{"formula": "Sc2AlSi2", "sg": "P4/mbm", "xc": "PBEsol", "resistivity from phonons at 300 K (in the basal plane) [μΩ cm]": 28.57, "resistivity from phonons at 300 K (along c) [μΩ cm]": 23.94, "electron-phonon coupling constant λ": 0.256, "electrons' mean free path at 300 K [nm]": 8.766}
{"formula": "Ta3W5", "sg": "P4/mmm, no. 123", "xc": "PBEsol", "resistivity from phonons at 300 K (in the basal plane) [μΩ cm]": 4.221, "resistivity from phonons at 300 K (along c) [μΩ cm]": 6.434, "electron-phonon coupling constant λ": 0.206, "electrons' mean free path at 300 K [nm]": 20.71}
{"formula": "ScZrSnN", "sg": "P63mc", "case": "on the lattice of ScTiSnN", "xc": "PBEsol", "resistivity from phonons at 300 K (in the basal plane) [μΩ cm]": 12.29, "resistivity from phonons at 300 K (along c) [μΩ cm]": 23.68, "electron-phonon coupling constant λ": 0.295, "electrons' mean free path at 300 K [nm]": 10.71}
{"formula": "Pd3Sn", "sg": "I4/mmm", "case": "on the lattice of Ni3Sn", "xc": "r²SCAN", "resistivity from phonons at 300 K (in the basal plane) [μΩ cm]": 2.919, "resistivity from phonons at 300 K (along c) [μΩ cm]": 1.661, "electron-phonon coupling constant λ": 0.114, "electrons' mean free path at 300 K [nm]": 41.47}
{"formula": "SrMgRh2Ge2", "sg": "P-3m1", "xc": "r²SCAN", "resistivity from phonons at 300 K (in the basal plane) [μΩ cm]": 15.23, "resistivity from phonons at 300 K (along c) [μΩ cm]": 85.74, "electron-phonon coupling constant λ": 0.408, "electrons' mean free path at 300 K [nm]": 7.353}
{"formula": "WNb", "sg": "P42/mmc", "xc": "r²SCAN", "resistivity from phonons at 300 K (in the basal plane) [μΩ cm]": 51.84, "resistivity from phonons at 300 K (along c) [μΩ cm]": 64.56, "electron-phonon coupling constant λ": 0.719, "electrons' mean free path at 300 K [nm]": 2.366}
{"formula": "Ti2V2C3", "sg": "I4/mmm, no. 139", "xc": "r²SCAN", "resistivity from phonons at 300 K (in the basal plane) [μΩ cm]": 35.01, "resistivity from phonons at 300 K (along c) [μΩ cm]": 51.26, "electron-phonon coupling constant λ": 0.701, "electrons' mean free path at 300 K [nm]": 2.608}
{"formula": "W3Si4", "sg": "I4/mmm, no. 139", "xc": "r²SCAN", "resistivity from phonons at 300 K (in the basal plane) [μΩ cm]": 21.32, "resistivity from phonons at 300 K (along c) [μΩ cm]": 17.85, "electron-phonon coupling constant λ": 0.140, "electrons' mean free path at 300 K [nm]": 18.81}
{"formula": "Ti2AlC", "sg": "R-3m, no. 166", "measured": "Ti2AlC (P63/mmc): resistivity = 40 μΩ cm (ceramic), resistivity = 36 μΩ cm (295 K)", "xc": "PBEsol", "resistivity from phonons at 300 K (in the basal plane) [μΩ cm]": 11.55, "resistivity from phonons at 300 K (along c) [μΩ cm]": 48.39, "electron-phonon coupling constant λ": 0.190, "electrons' mean free path at 300 K [nm]": 12.04}
{"formula": "MgIrNi2C", "sg": "P4/mmm", "xc": "r²SCAN", "resistivity from phonons at 300 K (in the basal plane) [μΩ cm]": 36.38, "resistivity from phonons at 300 K (along c) [μΩ cm]": 35.02, "electron-phonon coupling constant λ": 0.603, "electrons' mean free path at 300 K [nm]": 5.367}
{"formula": "SrMg2PtIn", "sg": "I4mm", "xc": "r²SCAN", "resistivity from phonons at 300 K (in the basal plane) [μΩ cm]": 17.45, "resistivity from phonons at 300 K (along c) [μΩ cm]": 12.12, "electron-phonon coupling constant λ": 0.393, "electrons' mean free path at 300 K [nm]": 8.790}
{"formula": "Mg7Ga", "sg": "P-6m2, no. 187", "xc": "PBEsol", "resistivity from phonons at 300 K (in the basal plane) [μΩ cm]": 10.94, "resistivity from phonons at 300 K (along c) [μΩ cm]": 10.07, "electron-phonon coupling constant λ": 0.395, "electrons' mean free path at 300 K [nm]": 11.49}
{"formula": "PdRh3", "sg": "P-6m2, no. 187", "xc": "r²SCAN", "resistivity from phonons at 300 K (in the basal plane) [μΩ cm]": 17.16, "resistivity from phonons at 300 K (along c) [μΩ cm]": 15.46, "electron-phonon coupling constant λ": 0.608, "electrons' mean free path at 300 K [nm]": 3.246}
{"formula": "Cu3Sb", "sg": "I4/mmm, no. 139", "case": "using the Ni3Sb cell parameters", "xc": "r²SCAN", "resistivity from phonons at 300 K (in the basal plane) [μΩ cm]": 6.968, "resistivity from phonons at 300 K (along c) [μΩ cm]": 7.357, "electron-phonon coupling constant λ": 0.386, "electrons' mean free path at 300 K [nm]": 12.00}
{"formula": "ScCuSn", "sg": "P6_3mc, no. 186", "case": "using the ScPtSn cell parameters", "xc": "r²SCAN", "remark": "doubtful", "resistivity from phonons at 300 K (in the basal plane) [μΩ cm]": 18.71, "resistivity from phonons at 300 K (along c) [μΩ cm]": 52.92, "electron-phonon coupling constant λ": 0.070, "electrons' mean free path at 300 K [nm]": 27.94}
{"formula": "PtGe", "sg": "P4/nmm", "xc": "r²SCAN", "resistivity from phonons at 300 K (in the basal plane) [μΩ cm]": 12.48, "resistivity from phonons at 300 K (along c) [μΩ cm]": 10.35, "electron-phonon coupling constant λ": 0.204, "electrons' mean free path at 300 K [nm]": 20.65}